Within SevenNet-0 (machine-learned potential), v_Si⁰ in orthorhombic Si2P2S [Cmc21] (30-site supercell, all Δμ = 0 relative to the elemental phases) is found to have a formation energy of 2.30 eV. Within PBEsol, monoclinic FeCoSi2 [P21] is found to have a volume of 10.8 Å³/atom. Fe2SeTe [P-6m2] was studied in PET-OMat-S (machine-learned potential) (remark: without LO-TO splitting), where its highest zone-center phonon frequency equals 168 cm-1. Within rVV10, an atomically thin sheet of monoclinic In5GaSe6 [Cm] (number of layers: 1) is found to have a formation energy of -0.41 eV/atom. Within PBEsol, Ge_In (site 2 of 2) in trigonal In2GaP3 [P3m1] (1/8 substitution) is found to have a substitution energy of 0.93 eV. Within PBE, v_Ga⁰ in monoclinic Sc3AlGa2N6 [C2/m] (36-atom simulation cell) is found to have a mean outward shift of the defect site's first shell of neighbours of 0.116 Å and a largest shift of a host atom of 0.142 Å. In the lab, GaS (P63/mmc) shows an ionisation energy of 6.5 eV (ultraviolet photoemission in ultrahigh vacuum). An atomically thin sheet of hexagonal GaS [P63mc] (2 monolayers) was studied in r²SCAN+D3(BJ), where its ionization energy equals 6.21 eV. tetragonal In3P2As [I-4m2] was studied in PET-OMAD-S (machine-learned potential), where its bulk modulus equals 61 GPa. Within PET-OMat-S (machine-learned potential), rhombohedral ordered AlAs0.5Sb0.5 [R3m] is found to have a bulk modulus of 57 GPa. A neutral C-on-Si antisite in 3C-SiC [F-43m] (54-atom cell, C-rich) was studied in PBEsol, where its formation energy equals 3.12 eV. Within r²SCAN+rVV10, Co_Ni in tetragonal ThNi2B2C [I4/mmm] (1/10 substitution) is found to have a substitution energy of 0.27 eV. A (100) slab of tetragonal ordered PbS0.4Se0.4Te0.2 [I4mm] (4.3 Å thin film) was studied in PBEsol, where its ionization energy equals 4.84 eV.